Simulation summary

compound, space group, method, result, measured
RbNa2BeF6, C2/c, r2SCAN, minimum beryllium–fluorine bond distance d_min 1.54 angstrom; minimum F–F interatomic distance 1.96 angstrom; minimum sodium–fluorine bond distance d_min 2.15 angstrom; minimum rubidium–fluorine bond distance d_min 2.77 angstrom, -
CrSb2, C2/c, HSE06, calculated energy band gap 0.0 eV, "CrSb2 (orthorhombic marcasite, Pnnm): band gap = 0.14 eV (electrical resistivity)"
Hf3Nb2Sn3, P63/mcm, r2SCAN, absolute value of eQV_zz/h at the niobium nucleus 53.2 MHz; Nb NQR frequency ν_NQR (highest line) 8.86 MHz; zz component of the Sn electric-field-gradient tensor in its principal axis system 10.5 ×10²¹ V/m²; Sn quadrupolar asymmetry parameter ηQ 0.83, -
Y3Bi2S, P-3m1, r²SCAN+rVV10, K0 70 GPa, -
Hf4Ni7Ge6, Im-3m, r2SCAN, N(EF) including spin-orbit coupling 0.74 per eV per atom, -
Ti6ZnBi, Pm-3, r2SCAN, Ti 3d orbital occupancy per atom 3.0; centroid of the occupied Ti 3d PDOS (EF = 0) -1.25 eV; Zn 3d orbital occupancy per atom 9.9; centroid of the occupied Zn 3d PDOS (EF = 0) -6.99 eV; Bi 6s orbital occupancy per atom 1.6; centroid of the occupied Bi 6s PDOS (EF = 0) -12.29 eV, -
Y6Ag16Al7, Fm-3m, r2SCAN, formation energy from the elements -0.3 eV/atom, -
Ca2Rh3CuSb4, P-4m2, r2SCAN, absolute value of eQV_zz/h at the copper nucleus 2.19 MHz; Cu NQR frequency ν_NQR (highest line) 1.09 MHz, -
YCl2F, Immm, r²SCAN+rVV10, hole effective mass along a 1.9 m0; hole effective mass along [001] 2.1 m0; mh* (∥ b) 13 m0, -
Ti5NbSn2, P-4m2, r2SCAN, minimum titanium–niobium bond distance d_min 2.60 angstrom; minimum Ti–Ti interatomic distance 2.64 angstrom; minimum titanium–tin bond distance d_min 2.90 angstrom, -
BaZnBiF, P4/nmm, r²SCAN+rVV10, minimum barium–fluorine bond distance d_min 2.66 angstrom; minimum zinc–bismuth bond distance d_min 2.81 angstrom, -
ScZrNi2Sn2, R3m, r2SCAN, 11 component of the elastic stiffness tensor in Voigt notation 192 GPa; 12 component of the elastic stiffness tensor in Voigt notation 75.3 GPa; 13 component of the elastic stiffness tensor in Voigt notation 81.7 GPa; 33 component of the elastic stiffness tensor in Voigt notation 185 GPa; 44 component of the elastic stiffness tensor in Voigt notation 65.4 GPa; 14 component of the elastic stiffness tensor in Voigt notation 10.5 GPa, -